Calculated properties

MgMn6Nb4O18 [P3, #143] was studied in r²SCAN+U, where its mean atoms-in-molecules (AIM) basin volume for Mg equals 4.7 Å3, its mean atoms-in-molecules (AIM) basin volume for Mn equals 9.3 Å3, its mean atoms-in-molecules (AIM) basin volume for Nb equals 9.4 Å3 and its mean atoms-in-molecules (AIM) basin volume for O equals 13.5 Å3.
TlSrCrCl6 [P-31c] was studied in HSE06 hybrid DFT, where its highest Cr on-site moment magnitude within atom-centered spheres equals 2.78 Bohr magnetons.
MnTiSb2O8 [Cmmm, #65] was studied in r²SCAN+U, where its stiffness matrix element C11 equals 489 GPa, its stiffness matrix element C12 equals 17.8 GPa, its stiffness matrix element C13 equals 144 GPa, its stiffness matrix element C22 equals 304 GPa, its stiffness matrix element C23 equals 124 GPa and its stiffness matrix element C33 equals 428 GPa.
Zr2MnRh [Fm-3m, #225] was studied in r2SCAN meta-GGA, where its spectral reflectance R(λ) at 450 nm equals 46 %, its spectral reflectance R(λ) at 550 nm equals 51 %, its spectral reflectance R(λ) at 633 nm equals 63 % and its spectral reflectance R(λ) at 650 nm equals 64 %.
Within r²SCAN+rVV10, Li2YBiTe4 [P2/m, #10] is found to have a cell volume per atom of 29 A^3/atom.
Within r2SCAN meta-GGA, YPd4Ga6 [P-6m2, #187] is found to have a shortest Pd–Ga distance of 2.52 Å and a shortest Y–Ga distance of 3.19 Å.
Ba6PtIn2O [Fm-3m, #225] was studied in r2SCAN meta-GGA, where its density of states at the Fermi level with spin-orbit coupling equals 0.53 per eV per atom.
Within r2SCAN meta-GGA, ScZr2Ga [P4/mmm] is found to have a density of states at the Fermi level of 0.97 per eV per atom.
Within r²SCAN+rVV10, Y5PTe4 [I4/mmm, #139] is found to have a spectral width of the hyperbolic regime of 0.65 eV and an avg. Im ε_inter for λ from 800 to 2500 nm of 9.5.
Within r2SCAN meta-GGA, Sc2MgPt4In [P4/mmm, #123] is found to have an In 5p orbital occupancy per atom of 2.4 and a band center ε_5p − E_F of occupied In states of -3.93 eV.
Within HSE06 hybrid DFT, Zr5TiN6 [C2/m, #12] is found to have a theoretical E_g of 0.0 eV.
Within r²SCAN+U, RbVBP2O8(OH) [P2_1/c, #14] is found to have a rubidium electric field gradient (V_zz) of -2.92 ×10²¹ V/m², an EFG asymmetry parameter η at the Rb site of 0.66, an unsigned quadrupole coupling constant (QCC) of Rb of 9.43 MHz, a highest Rb NQR frequency of 5.04 MHz, a vanadium electric field gradient (V_zz) of -7.83 ×10²¹ V/m² and an EFG asymmetry parameter η at the V site of 0.23.
Within r2SCAN meta-GGA, YPd2Zn [Pmmn, #59] is found to have a mean atoms-in-molecules (AIM) basin volume for Y of 14.6 Å3, a mean atoms-in-molecules (AIM) basin volume for Pd of 20.9 Å3 and a mean atoms-in-molecules (AIM) basin volume for Zn of 15.2 Å3.
Within HSE06 hybrid DFT, Sc2InIO8 [Cmmm, #65] is found to have a theoretical lowest direct bandgap of 3.44 eV, a theoretical SOC-corrected band gap of 3.45 eV and a theoretical direct band gap with SOC of 3.45 eV.
C10H10Cl2N2 [C2/c, #15] was studied in r²SCAN+rVV10, where its cell volume per atom equals 10 A^3/atom. As measured, it has a volume of 10.44 Å³/atom (173 K, diffraction).
Ce2Ni12P7 [P-6] was studied in r2SCAN meta-GGA, where its cell volume per atom equals 12 A^3/atom.
Within r2SCAN meta-GGA, Ho2ReC2 [Pnma, #62] is found to have an unscreened plasma energy of the conduction electrons of 2.61 eV, a lowest of the three principal unscreened plasma energies of 2.27 eV, a lowest-energy plasmon of 17.87 eV, a solar energy absorption of an opaque layer of 54 %, a daylight transmission at 10 nm thickness of 32 % and a spectral width of the hyperbolic regime of 0.00 eV.
Ag2TiF7 [C2/c] was studied in HSE06 hybrid DFT, where its theoretical lowest direct bandgap equals 1.00 eV.
Within r2SCAN meta-GGA, CaIr2Zn2B [P4/mmm, #123] is found to have an imaginary part of the interband dielectric function at 3 eV of 12 and an imaginary part of the interband dielectric function at 5 eV of 7.4.
Y6TaO12 [R-3, #148] was studied in r2SCAN meta-GGA, where its bulk modulus B equals 163 GPa.
Ba2Pt3AgSi4 [P-4m2, #115] was studied in r2SCAN meta-GGA, where its stiffness matrix element C11 equals 168 GPa, its stiffness matrix element C12 equals 65.7 GPa, its stiffness matrix element C13 equals 79.5 GPa, its stiffness matrix element C33 equals 123 GPa, its stiffness matrix element C44 equals 59.9 GPa and its stiffness matrix element C66 equals 29.3 GPa.
Within r2SCAN meta-GGA, YMgSe2 [R3m, #160] is found to have a density of states at the Fermi level of 0.085 per eV per atom.
Within r2SCAN meta-GGA, CaAu6In [Amm2, #38] is found to have a 3d-projected local density of states at the Fermi level per eV per calcium atom of 0.26, a 5d-projected local density of states at the Fermi level per eV per gold atom of 0.087, a 5s-projected local density of states at the Fermi level per eV per indium atom of 0.16 and a 5p-projected local density of states at the Fermi level per eV per indium atom of 0.38.
TlCu2Te2 [I4/mmm, #139] was studied in r2SCAN meta-GGA, where its shear elastic modulus equals 13.8 GPa, its Young's modulus (Y) equals 36.7 GPa, its lateral contraction ratio ν equals 0.33, its crystal density equals 7.79 g/cc, its bulk modulus −V(∂P/∂V) equals 35.6 GPa and its universal anisotropy index (5G_V/G_R + K_V/K_R − 6) equals 0.59.
Y2AsSe [P4/mmm, #123] was studied in r2SCAN meta-GGA, where its shear elastic modulus equals 54.8 GPa, its Young's modulus (Y) equals 135 GPa, its lateral contraction ratio ν equals 0.23, its crystal density equals 5.69 g/cc, its bulk modulus −V(∂P/∂V) equals 84.3 GPa and its universal anisotropy index (5G_V/G_R + K_V/K_R − 6) equals 0.89.
Within HSE06 hybrid DFT, Ni2Co3O8 [P-1, #2] is found to have a theoretical E_g of 0.4 eV.
Within r²SCAN+rVV10, C23H32O6 [P1, #1] is found to have a cell volume per atom of 8 A^3/atom.
Ba3LaSn2O9 [P-3m1, #164] was studied in HSE06 hybrid DFT, where its theoretical E_g equals 0.0 eV.
Within r²SCAN+rVV10, Y8IrGe3Te4 [R-3m, #166] is found to have a reflection dip wavelength λ_dip of 540 nm and a dip reflectivity R_dip of 33 %.
Sc2CrAl3 [P6_3/mmc, #194] was studied in r2SCAN meta-GGA, where its magnetic moment per atom equals 0.5 μB/atom.
Within r2SCAN meta-GGA, Y2FeAlC [P4/mmm, #123] is found to have an Y 4d orbital occupancy per atom of 2.1, a band center ε_4d − E_F of occupied Y states of -2.22 eV, a Fe 3d orbital occupancy per atom of 6.6, a band center ε_3d − E_F of occupied Fe states of -2.33 eV, an Al 3p orbital occupancy per atom of 2.3 and a band center ε_3p − E_F of occupied Al states of -1.69 eV.
Mg8PbBi6 [R-3] was studied in r²SCAN+rVV10, where its mean atoms-in-molecules (AIM) basin volume for Mg equals 8.4 Å3, its mean atoms-in-molecules (AIM) basin volume for Pb equals 28.8 Å3 and its mean atoms-in-molecules (AIM) basin volume for Bi equals 55.4 Å3.